Computed values

Calculations on substitutional cobalt on the iron site in FeNi3B4 (Pm) (substituted fraction x = 1/4) with PBEsol yield a substitution energy of 0.11 eV.
With PBE, we obtain for the L12 ZrIr3(111) surface (11.5 Å thick layer) a work function of 4.74 eV.
With PET-MAD-S 1.6 (machine-learned potential), we obtain for NbSi2C3 (P3m1) a shear modulus (Hill average) of 118.0 GPa, a Young's modulus (Hill average) of 296.9 GPa, an elastic constant C11 of 399.5 GPa, an elastic constant C12 of 87.21 GPa, an elastic constant C13 of 104.0 GPa and an elastic constant C33 of 450.7 GPa.
Calculations on a sheet of WMoTe3S with PBEsol yield an energy of mixing from WMoTe4 and WMoS4 as such sheets of -19.41 meV/atom.
With rVV10, we obtain for Al7Ga (Fm-3m) a density of states within about 0.4 eV of the Fermi level of 0.391 states/eV per atom.
Calculations on a neutral oxygen interstitial defect in Li2Y (Fd-3m) (supercell of 24 atoms) with r²SCAN (remark: doubtful: the average over energy may be far from the value at the Fermi level itself, and can even change the other way) yield a density of states within about 0.4 eV of the Fermi level of 0.762 states/eV per atom.
Calculations on Si2SnGe (Cm) with PBEsol yield a density of 4.302 g/cm³, a mean distance to the nearest neighbour of 2.444 Å, a lattice constant a of 7.030 Å, a lattice constant b of 12.18 Å, a lattice constant c of 6.696 Å and a β of the conventional cell of 90.01 °.
With PBEsol, we obtain for a neutral hafnium vacancy in HfNb3N4 (P-6m2) (supercell of 32 atoms) a density of states within about 0.4 eV of the Fermi level of 0.249 states/eV per atom.
Calculations on a neutral Na vacancy (11-fold site) in hexagonal Na3Sb (P63/mmc) (24-atom cell) with PBEsol (remark: doubtful) yield a net spin moment of the cell of 0.071 μB and a largest spin moment on one atom of 0.005 μB.
Calculations on a neutral germanium vacancy in phenacite-type Ge3N4 (Ge-rich case, periodic cell with 28 atoms) with PBE (remark: doubtful: it includes the strain energy of another functional's geometry) yield a formation energy of 8.59 eV.
With r²SCAN, we obtain for GaAlO3 (R32) a lattice constant a of 4.882 Å, a lattice constant c of 13.22 Å, a density of 5.284 g/cm³, a mean distance to the nearest neighbour of 1.894 Å and a mean distance from Al to its 6 nearest neighbours of 1.922 Å.
Calculations on a neutral selenium vacancy (next to 3 W) in WMoSe2Te2 (P3m1) (supercell of 24 atoms) with LDA yield a theoretical widest gap near the Fermi level of 0.379 eV and a theoretical gap between filled and empty levels of 0.379 eV.
Calculations on the GaIn3As4(11-20) surface (R3m) (10.8 Å thick layer) with MACE-MPA-0 (machine-learned potential) yield a surface energy of 0.47 J/m².
With PBE, we obtain for Sc6InGa2N9 (P-31m) a formation energy of -1.20 eV per atom.
Calculations on the CrB-type VB(001) surface (4.5 Å thick layer) with PBE yield a work function of 4.14 eV.
Calculations on substitutional gallium on the zinc site in LiZnP (F-43m) (x_Ga = 6.25%) with HSE06 yield a theoretical widest gap near the Fermi level of 1.780 eV and a theoretical gap between filled and empty levels of 0.000 eV. When undoped LiZnP (F-43m) is measured, the band gap is 2.04 eV (optical measurement at room temperature).
With PBE, we obtain for Sc3In2N5 (C2/m) a lattice constant a of 10.71 Å, a lattice constant b of 3.266 Å and a lattice constant c of 7.970 Å.
Calculations on a (100) thin film of HfTi2 (roughly 7 Å in thickness, corresponding to a {111} face of the cubic parent) with PBEsol yield a lattice constant a of 5.089 Å, a lattice constant b of 8.938 Å, a mean distance to the nearest neighbour of 2.782 Å and a height between the outermost atoms of 4.881 Å.
Calculations on a neutral carbon interstitial defect in Au (Fm-3m) (pure-element reservoirs, 27-atom supercell) with PBE (remark: doubtful) yield a formation energy of 4.13 eV.
With MACE-MPA-0 (machine-learned potential), we obtain for a neutral indium self-interstitial in In5P2As3 (Imm2) (pure-element reservoirs, 30-atom supercell) a formation energy of 2.28 eV.
Calculations on the (10-10) surface of HfTa2C3 (P-3m1) (5.5 Å film) with PBEsol yield a density of states within about 0.2 eV of the Fermi level of 0.538 states/eV per atom.
With HSE06@PBE, we obtain for the β-Si3N4(0001) surface (4.4 Å thick layer) an electron affinity of 4.08 eV. In experiments on Si3N4 (amorphous), the electron affinity is 2.1 eV.
With PBEsol, we obtain for the ScCu2InO4(010) surface (C2/m) (6.5 Å thick layer) an electron affinity of 3.73 eV.
With HSE06, we obtain for the GaBP2(11-20) surface (P3m1) (3.5 Å thick layer) an electron affinity of 4.06 eV.